{"formula": "SnW2O6", "sg": "P42/mnm, #136", "xc": "r2SCAN+U", "theoretical smallest direct gap [eV]": 1.12}
{"formula": "Ag2Mg5Cd3I18", "sg": "C2, #5", "xc": "DFT-HSE06", "theoretical smallest direct gap [eV]": 3.43}
{"formula": "Li2CuAgH4", "sg": "I-42m", "xc": "DFT-HSE06", "theoretical smallest direct gap [eV]": 2.65, "theoretical SOC-corrected band gap [eV]": 1.60, "density [g/cm^3]": 4.13, "decomposition energy ΔE_d (compound minus competing phases) [meV per atom]": 61}
{"formula": "H-lanthanum borate", "sg": "P21/m, #11", "xc": "DFT-HSE06", "theoretical smallest direct gap [eV]": 6.54}
{"formula": "rock-salt zinc sulfide", "xc": "DFT-HSE06", "theoretical smallest direct gap [eV]": 3.41, "density [g/cm^3]": 4.94, "decomposition energy ΔE_d (compound minus competing phases) [meV per atom]": 321, "measured": "ZnS (6H, P63mc): density = 4.099 g/cm³; ZnS (sphalerite, F-43m): band gap = 3.6 eV"}
{"formula": "GaAlF6", "sg": "C2/m, #12", "xc": "DFT-HSE06", "theoretical smallest direct gap [eV]": 8.78, "theoretical SOC-corrected band gap [eV]": 8.78}
{"formula": "tin(IV) pyrophosphate", "sg": "P21/c, #14", "xc": "DFT-HSE06", "theoretical smallest direct gap [eV]": 6.25, "density [g/cm^3]": 3.65, "decomposition energy ΔE_d (compound minus competing phases) [meV per atom]": -90}
{"formula": "Ge2SeS", "sg": "Pmn21, #31", "xc": "r2SCAN+rVV10", "theoretical smallest direct gap [eV]": 1.25, "measured": "Ge2SeS (alloy, Pnma): smallest direct gap = 1.38 eV (polarised absorption and photoreflectance)"}
{"formula": "Au3InO6", "sg": "C2/m, #12", "xc": "DFT-HSE06", "theoretical smallest direct gap [eV]": 2.42}
{"formula": "Sn2GeRuS4", "sg": "P1", "xc": "DFT-HSE06", "theoretical smallest direct gap [eV]": 1.90}
{"formula": "AgPtAuO4", "sg": "P2/m, #10", "xc": "DFT-HSE06", "theoretical smallest direct gap [eV]": 0.88}
{"formula": "Co3Sn3Ge3IrTe6", "sg": "R-3, #148", "xc": "DFT-HSE06", "theoretical smallest direct gap [eV]": 1.10}